DFT results

Q: What does HSE06 give for Rh2Mo3O12 in R-3?
A: The computed band-gap energy is 3.10 eV.

Task: estimate the an optimally tuned hybrid with spin-orbit coupling result for alpha-PbO2-type GeO2 in Pbcn.
Answer: computed band-gap energy 4.85 eV
Measurements on GeO2 (rutile, P42/mnm) find a band gap of 4.68 eV (10 K, optical absorption).

Q: What does r2SCAN give for matlockite-type dysprosium oxychloride (remark: 4f levels left out)?
A: The computed band-gap energy is 5.63 eV.
Experimentally, DyOCl (P4/nmm) has an optical gap of 5.72 eV (tetragonal PbFCl-type, powder, diffuse reflectance spectroscopy).

Task: estimate the r2SCAN result for monoclinic Hf₅NbC₅ in C2/m.
Answer: computed band-gap energy 0.00 eV